How well do first-principles methods describe Ru2Zn3Sn2 (Pnma)?

Volume
- experiment: 16.77 Å³/atom (293 K, diffraction)
- calculated, r2SCAN: 16.7 Å³/atom
- calculated, r2SCAN+rVV10: 16.5 Å³/atom